| compound | space group | case | measured | theory | calculated electronic band gap [eV] |
|---|---|---|---|---|---|
| Rb2 Se3 | Cmc21, No. 36 | - | - | an optimally tuned hybrid with spin-orbit coupling | 2.31 |
| RbB2F7 | Cm | - | - | HSE | 10.35 |
| In2 Mg1 Te4 | I-42m, No. 121 | - | - | HSE | 1.52 |
| NbSb | P-6m2 | - | - | r²SCAN | 0.00 |
| wolframite-type GaTaO4 | P2/c | - | band gap = 4.61 eV (powder, diffuse reflectance) | r²SCAN | 4.09 |
| I1 Na1 O3 | Pnma, No. 62 | - | - | r²SCAN | 4.19 |
| LuFeB2 | Pnma | - | - | r²SCAN | 0.00 |
| Cd1 Cs2 F6 Sn1 | Fm-3m, No. 225 | - | - | HSE | 4.07 |
| ZrCuSiAs-type LaZnAsO | - | - | band gap = 1.5 eV (tetragonal ZrCuSiAs-type, quoted from earlier work) | r²SCAN | 0.88 |
| C3 N4 | P-6m2, No. 187 | - | - | HSE | 2.85 |
| Ca3 N1 Sb1 | P63/mmc, No. 194 | - | - | HSE | 1.68 |
| Al2 Ca1 P2 | P63/mmc, No. 194 | start: r²SCAN | - | GW (G0W0@r2SCAN) | 1.24 |